1. VSe2 (space group P6_3/mmc), 2D sheet, 1 layer thick: r2SCAN+D3(BJ) E_vac − E_F 5.28 eV [lab value: VSe2 (P-3m1): work function = 5 eV (film, 1 layer, 300 K, synchrotron photoemission)]
2. HfGeTe, (100) film, about 10 Å thick, with Pb for the outermost Ge: HSE06 E_vac − E_F 4.28 eV
3. Ni3Bi2Te2, (001) surface slab, approximately 12 Å thick, indexed in the unit cell of the ordered structure: HISS E_vac − E_F 4.55 eV
4. LaAuAs (space group P63/mmc), (11-20) surface, 4.4 Å film: GGA-PBEsol E_vac − E_F 3.99 eV
5. BaNiGe2 (space group R-3m), (11-20)-oriented surface, 4.1-Å-thick slab: r2SCAN+rVV10 E_vac − E_F 3.01 eV
6. HfZrMoZn (space group P4mm), (110)-oriented surface, 11.9-Å-thick slab: HSE12+SOC E_vac − E_F 4.32 eV
7. Ir2NiO6 (space group P4_2/mnm), (001)-oriented surface, 9.2-Å-thick slab: GGA-PBEsol E_vac − E_F 5.14 eV
8. Y2ScGe2 (space group P4/mbm), (100)-oriented surface, 3.6-Å-thick slab: LDA E_vac − E_F 3.19 eV
9. Fe2Co3Ni2, (100) film, about 8 Å thick (on the ordered crystal's own axes), with Cu for the outermost Fe: r²SCAN E_vac − E_F 4.47 eV
10. IrIn (space group C2/m), (100) surface, 17.4 Å film: GGA-PBEsol (remark: doubtful: the cells may differ in a second way, such as a distortion that only some of them made, so their differences needn't come from the stated change) E_vac − E_F 4.56 eV
11. BaPd2Ge (space group P6_3/mmc), (11-20)-oriented surface, 10.9-Å-thick slab: GGA-PBEsol E_vac − E_F 3.33 eV
12. LaScNi2Si2, (11-20) surface slab, thickness t ≈ 8 Å (ordered-cell indices), Y substitution at the outermost La sites: GGA-PBEsol E_vac − E_F 4.09 eV
13. Fe3Ni2 (space group Pmna), (100)-oriented surface, 8.0-Å-thick slab: HSE06 (remark: doubtful: the cells may be in different spin or electronic states, so their differences needn't come from the stated change) E_vac − E_F 4.55 eV
14. ZrPt4Pd (space group Cmcm), (010)-oriented surface, 5.9-Å-thick slab: HSE06 E_vac − E_F 4.64 eV
15. InBiS2, (100) film, about 12 Å thick (on the ordered crystal's own axes), with O for the outermost S: HSE06 (remark: doubtful) E_vac − E_F 3.95 eV
16. HfRhNiZn (space group I-4m2), (100)-oriented surface, 4.0-Å-thick slab: GGA-PBEsol E_vac − E_F 4.22 eV